Task: estimate the SevenNet-0+D3(BJ) (machine-learned potential) result for trigonal In3GaSe3S (No. 156).
Answer: bulk elastic modulus 34 GPa

Task: estimate the SevenNet-0 (machine-learned potential) result for trigonal Nb2GeO6 (No. 164).
Answer: bulk elastic modulus 162 GPa

Task: estimate the DFT (PBEsol) result for trigonal ordered HgS0.5Se0.5 (No. 156).
Answer: bulk elastic modulus 55 GPa

Q: What does DFT-LDA give for hcp cobalt (No. 194)?
A: The bulk elastic modulus is 273 GPa.
When it is measured, the bulk modulus is 190 GPa (single crystal, from ultrasonic elastic constants).

Q: What does DFT (PBE) give for Ga3PAs2 (P3m1)?
A: The bulk elastic modulus is 66 GPa.

Q: What does DFT (PBEsol) give for rock-salt TiN (Fm-3m)?
A: The bulk elastic modulus is 299 GPa.
Experiment gives it a bulk modulus of 318 GPa (rock-salt).

Task: estimate the Stillinger-Weber (force field) result for monoclinic Cd8S2Se3Te3 (No. 6).
Answer: bulk elastic modulus 50 GPa

Task: estimate the DFT-LDA result for CsSnF3 (Pm-3m).
Answer: bulk elastic modulus 61 GPa

Q: What does DFT (PBEsol) give for bcc tantalum?
A: The bulk elastic modulus is 211 GPa.
When it is measured, the bulk modulus is 200 GPa.

Q: What does PET-OMat-S (machine-learned potential) give for hexagonal ordered Hf0.5Zr0.5N (No. 187)?
A: The bulk elastic modulus is 230 GPa.

Q: What does PET-OMat-S (machine-learned potential) give for rhombohedral LaSbFe2O6 (No. 146)?
A: The bulk elastic modulus is 100 GPa.

Task: estimate the PBE+D3(BJ) result for V2O5 (P-1).
Answer: bulk elastic modulus 59 GPa
Experiment gives V2O5 (Pmmn) a bulk modulus of 50 GPa.